Compound	Space group	System	Theory	Remark	Result	experimental value
AlGa6As7	R3m	+3% [1-100] uniaxial strain	PBEsol	-	mean transverse strain -0.663 %	-
LuLaF6	P2/m	-	LAK	-	mean electron effective mass 0.59 electron masses	-
Mn3AlC	Pm-3m	-	revPBE	-	density of states within about 0.2 eV of the Fermi level 0.739 states/eV per atom; spin polarisation near the Fermi level -41.73 %; largest spin moment on one atom 1.342 μB	ordered moment = 1.25 μB (perovskite type, for Mn)
AgF (silver fluoride)	Pm-3m	-	PBEsol	-	mean Fermi velocity 1.945 10⁵ m/s	-
BiSnCu2	P-6m2	-	PET-OMat-S (machine-learned potential)	-	lowest optical phonon at the zone centre (negative if imaginary) 80.20 cm⁻¹	-
Al4Se3Te3	P2/m	-	r2SCAN+rVV10	-	density of states within about 0.2 eV of the Fermi level 0.108 states/eV per atom	-
Ge3Sn	P63mc	-	PBE	-	density 5.195 g/cm³; mean distance to the nearest neighbour 2.556 Å; lattice constant a 4.228 Å; lattice constant c 13.90 Å; mean distance from the Sn site to its 4 nearest neighbours 2.641 Å	-
Sn4AuGd2	P-4m2	+2.4% [100] uniaxial strain	PBE	-	density of states within about 0.2 eV of the Fermi level 0.537 states/eV per atom; spin polarisation near the Fermi level -20.92 %; largest spin moment on one atom 6.963 μB	-
Al2B2N3P	P3m1	-	PBE+D3(BJ)	-	volume 11 Å³ per atom	-
ilmenite-type manganese metagermanate	-	-3.6% [0001] uniaxial strain	revTPSS	-	net magnetic moment 0.0 μB per atom	-
Rh6MgP4	P-6m2	+2% biaxial strain in (0001), no Poisson relaxation	LDA	-	density of states within about 0.4 eV of the Fermi level 0.475 states/eV per atom	-
Sn2Co3Ag3	R3m	without spin polarization	PBE	-	density of states within about 0.4 eV of the Fermi level 1.017 states/eV per atom; energy relative to the ferromagnetic start 59.86 meV per Co atom	-
rutile-type zirconia	-	-	SevenNet-l3i5 (machine-learned potential)	-	energy relative to the fluorite structure -13.48 meV/atom	-
WSnO5	Pmc21	+2% [001] uniaxial strain	r²SCAN	-	volume 16 Å³ per atom	-
HfSiSe (hafnium silicon selenide)	P4/nmm	-	PBEsol	without LO-TO splitting	highest zone-center phonon frequency 333 cm⁻¹	-
high quartz (silica)	-	+1% [0001] uniaxial strain	PBE	-	lattice constant a 5.086 Å; lattice constant c 5.644 Å; density 2.367 g/cm³; mean distance to the nearest neighbour 1.624 Å; shortest distance from O to its first shell of neighbours 1.624 Å; longest distance from O to its first shell of neighbours 1.624 Å	unstrained SiO2 (β-quartz, P6222): a = 5.01, c = 5.47 Å, density = 2533 kg/m³ (high-temperature phase)
cubic BaTiO3	Pm-3m	-3% biaxial strain in the (001) plane	rigid-ion Morse (force field)	without LO-TO splitting	highest zone-center phonon frequency 687 cm⁻¹	unstrained BaTiO3 (tetragonal perovskite, P4mm): highest zone-centre phonon = 520 cm⁻¹ (powder, 300 K, Raman spectroscopy)
Ga3In4P6As	R3m	-	PBEsol	-	volume 23 Å³ per atom	-
RuMo	P-6m2	(0001) biaxial strain, ε = +2.4%	PET-OMAD-S (machine-learned potential)	-	energy relative to the unstrained cell 22.54 meV/atom; mean in-plane stress, positive in tension 10.22 GPa	-
GeSi3	Cm	-	HSE06@PBE	-	calculated smallest direct gap 1.224 eV	-
Ga3InN3As	Cm	-	PBEsol	-	formation energy -0.1 eV per atom	-
Sn6Cu5Co	P-3m1	+2% strain along [1-100], no Poisson relaxation	PBE	-	density of states within about 0.4 eV of the Fermi level 0.477 states/eV per atom; energy relative to the unstrained cell 2.602 meV/atom; uniaxial stress, positive in tension 2.361 GPa	-
Ni2GeSi	P21/m	-	PBE	-	lattice constant a 5.294 Å; lattice constant b 3.406 Å; lattice constant c 5.762 Å; density 6.973 g/cm³; mean distance to the nearest neighbour 2.317 Å; β of the conventional cell 90.04 °	-
GeSi7	Amm2	(100) biaxial strain, ε = +0.5%	LDA	-	hole mass (harmonic mean over directions) 0.204 m_e; energy relative to the unstrained cell 0.693 meV/atom; mean in-plane stress, positive in tension 1.081 GPa	-